Computed values

Crystal  Space group  Case  Functional  Remark  Result  measured
YCoC  P4/mmm  -  r2SCAN  -  bulk modulus 134 GPa  -
RbFeSiO4  I-4  -  r2SCAN+U  -  net moment 0.00 μB per atom  -
LaHfFe2  Pmmn  -  r2SCAN  -  volume 20.6 Å³ per atom  -
MnCo3GaAl  P3m1  -  r2SCAN  -  volume 11.7 Å³ per atom  -
Fe3Ge  Immm  -  r2SCAN  -  shear modulus 48 GPa; Young's modulus 130 GPa  -
MgSb2SiTe6  Pm  ISPIN = 1  r2SCAN+rVV10  -  volume 32.1 Å³ per atom  -
molybdenum dinitride(10-13) surface  P-6m2  -  r2SCAN  may be polar  surface energy 2.40 J/m²  -
SrHf2CoP4  R3m  -  r2SCAN+rVV10  -  volume 19.1 Å³ per atom  -
Ni2Al2O5  C2/m  -  r2SCAN+U  -  energy of formation -2.41 eV per atom  -
LiAl(SeO4)2  C2/m  -  r2SCAN  -  bulk modulus 47 GPa  -
AsTeBr  F-43m  -  r2SCAN+rVV10  -  energy of formation -0.21 eV per atom  -
BaCa2MnPHF4(103) surface  P4/nmm  -  r2SCAN  -  surface energy 0.59 J/m²  -
ZnGe2(NH3)2(CH3)2S4(100) surface  I212121  -  r2SCAN  -  ionization potential 5.49 eV  -
LiMn2Pd3  C2/m  -  r2SCAN  -  volume 14.4 Å³ per atom  -
MnCo3  P63/mmc  -  PBEsol  -  net moment 0.03 μB per atom  Co0.75Mn0.25 (alloy, Fm-3m): saturation moment per atom 0.5 μB (magnetisation)
Li3MnNb3O7  P3m1  -  r2SCAN+U  -  gain of the lowest order found, collinear or not, over the try's own 27.0 meV per magnetic atom; gain of a non-collinear order with the crystal held 40.8 meV per magnetic atom; angle between the nearest spins that lie on no one line 120 °; gain of a non-collinear order over the lowest collinear one 27.0 meV per magnetic atom; gain of a non-coplanar order over the lowest flat or collinear one 0.0 meV per magnetic atom; lead of the lowest order, collinear or not, over parallel spins 331 meV per magnetic atom  -
Na3LaOs2Si2O12  P21  -  HSE06  -  theoretical band gap 2.19 eV  -
Ag3HgGaTe4  P-43m  -  r2SCAN+rVV10  -  energy of formation -0.03 eV per atom  -
ZrPt3Si  P4/nmm  -  r2SCAN  -  volume 16.3 Å³ per atom  -
RbTlGe2Te3  P213  -  r2SCANh  -  volume 37.3 Å³ per atom  -
Fe5Al6Si2  I-43m  -  r2SCAN  -  density 4.99 g/cm³; energy above competing phases 99 meV/atom; cohesive energy 4.34 eV/atom; states at Fermi level 0.33 per eV per atom  -
Co3AuO6  P2/m  -  HSE06  -  net moment 0.00 μB per atom  -
tritin tetroxide  P42/mbc  -  HSE06  -  theoretical band gap 2.36 eV  Sn3O4 (phase not stated): optical gap 2.73 eV (microwave-hydrothermal flower-like microspheres)
Fe6Co2Al  R-3  -  r2SCAN  -  bulk modulus 180 GPa  -
SrSc2IrO6  P-3m1  -  r2SCAN  -  net moment 0.00 μB per atom  -
ZrTiVMn3(0001) surface  R3m  -  r2SCAN  -  surface energy 2.35 J/m²  -
Mn3Cr2Ge3O12 garnet  -  -  r2SCAN+U  -  bulk modulus 151 GPa  -
Ni4SbAs3  Pmmn  -  PBEsol  -  density 8.27 g/cm³; energy above competing phases 15 meV/atom; states at Fermi level 0.55 per eV per atom  -
MnMo2O4  Fd-3m  -  r2SCAN+U, by a search for non-collinear orders  -  net moment with spins free to turn 0.00 μB per formula unit  -
RuIr11  Cmmm  -  r2SCAN  -  volume 14.1 Å³ per atom  -
Co2Al2Si(001) surface  P-4c2  ISPIN = 1  r2SCAN  -  surface energy 2.04 J/m²  -
La5Rh3Se2  P-3m1  -  r2SCAN  -  density 7.11 g/cm³; energy above competing phases 30 meV/atom; states at Fermi level 0.42 per eV per atom  -